At the DFT (r2SCAN) level, L12 MnPt3 [Pm-3m] shows an E_form of -0.52 eV atom⁻¹.
According to MACE-MPA-0+D3(BJ) (machine-learned potential), Zn₅Mg₃Te₈ [Pm] has a VRH shear modulus G of 15.48 GPa and a Young's modulus E in the Hill approximation of 38.78 GPa.
According to GLLB-SC, rhombohedral Al₄C₃ has a me* of 0.38 m₀.
At the DFT (r2SCAN) level, V₂In₄O₇ [P3̄m1] shows an average volume per atom of 17.4 A^3/atom.
At the DFT (PBE) level, SrSnTi2O6 [I-42m] shows a density ρ of 5.420 g cm⁻³, an average nearest-neighbor distance ⟨dNN⟩ of 2.106 Å, a cell parameter a of 5.549 Å, a c lattice constant of 7.923 Å and a Sn-site bond length averaged over the 8 nearest neighbours of 2.690 Å.
At the SevenNet-0 (machine-learned potential) level, Sn₃SiO₈ [R3̄] shows an elastic stiffness c44 of 85.72 GPa, a ν_VRH of 0.290, an aggregate compressional wave velocity VP of 7.256 km s⁻¹, a transverse wave speed cT in a polycrystalline solid of 3.945 km s⁻¹ and a Debye temperature derived from elastic moduli of 598.7 K.
According to DFT (PBEsol), SnHfMg₂O₆ [I4/m] (remark: doubtful) has a reciprocal of the direction-averaged inverse hole effective mass of 1.415 m₀.
According to TPSS, CrSi2 [P6422] (at 4.5 GPa) has an average volume per atom of 11.4 A^3/atom. In experiments on CrSi2 (P6422) at ambient pressure, the volume is 12.02 Å³/atom (diffraction).
According to LAK, an atomically thin sheet of SnBa₃O₄ (uniaxial strain εxx = +2%, x ∥ shortest lattice vector) (remark: doubtful) has an ionization potential of 3.73 eV.
According to LDA (VWN), TiMoS4 [P-6m2] (remark: doubtful) has a DOS within ~0.2 eV of EF of 0.231 states/eV per atom.
At the Tersoff (force field) level, Si5Ge3 [P-43m] (-1.5% uniaxial strain along [110]) (remark: without LO-TO splitting) shows a highest phonon wavenumber at q = 0 (without LO–TO splitting) of 507 cm^-1.
According to DFT (r2SCAN), SnGe [I4̄m2] (pressurized to 4 GPa) has a calculated energy band gap of 0.00 eV.
At the DFT-LDA level, h-BN [P63/mmc] (-3% uniaxial strain along [11-20]) shows a calculated energy band gap of 3.41 eV. In experiments on unstrained BN (hexagonal (h-BN), P63/mmc), the band gap is 5.8 eV (reflection).
At the DFT (PBE) level, Sn₂GeSi₇ [Cm] shows a cell parameter a of 20.96 Å, a b of 4.043 Å, a c lattice constant of 5.738 Å, a density ρ of 3.596 g cm⁻³, an average nearest-neighbor distance ⟨dNN⟩ of 2.422 Å and a conventional unit cell angle β of 105.8 deg.
At the PBE+D3 level, Al₂In₄N₃Sb₃ [P3m1] shows an E_form of 0.15 eV atom⁻¹.
According to DFT-LDA, BaPbZr2O6 [Pmm2] (+3% uniaxial strain along [001], other dimensions held) has a me* of 0.66 m₀.
According to DFT (PBEsol), alpha-quartz SiO₂ [P3₁21] has an E_form of -2.88 eV atom⁻¹. Experimentally, it has a formation enthalpy of -910.6 kJ/mol, or -3.146 eV/atom (298.15 K, CODATA key value).
At the DFT (PBEsol) level, Sn₃C₂Ge [P3m1] (pressurized to 4 GPa) shows an average volume per atom of 18.4 A^3/atom.
At the AM05 level, CuCo [P3m1] ((0001) biaxial strain, ε∥ = +1%, ε⊥ = 0) shows a net magnetization of 0.81 μ_B/atom.
According to DFT (PBEsol), Hf₃ZrO₈ [Cmmm] has a density ρ of 8.329 g cm⁻³, an average nearest-neighbor distance ⟨dNN⟩ of 2.085 Å, a cell parameter a of 6.835 Å, a b of 6.842 Å, a c lattice constant of 6.435 Å and a Hf-site bond length averaged over the 6 nearest neighbours of 2.085 Å.
At the mBJ level, PbWO5 [Pm] shows a reciprocal of the direction-averaged inverse hole effective mass of 2.381 m₀.
At the RPBE level, TaSi₅C₆ [P3m1] shows a DOS within ~0.4 eV of EF of 0.178 states/eV per atom.
At the DFT (PBE) level, Sr3SiSe [P3m1] (at 1 GPa) shows a me* of 0.36 m₀.
At the DFT (PBEsol) level, C14 ScFe2 [P63/mmc] (no spin) shows a cell parameter a of 4.734 Å, a density ρ of 6.739 g cm⁻³ and an average nearest-neighbor distance ⟨dNN⟩ of 2.486 Å. In experiments on ScFe2 (P63/mmc), a = 4.974, c = 8.135 Å (300 K, powder XRD).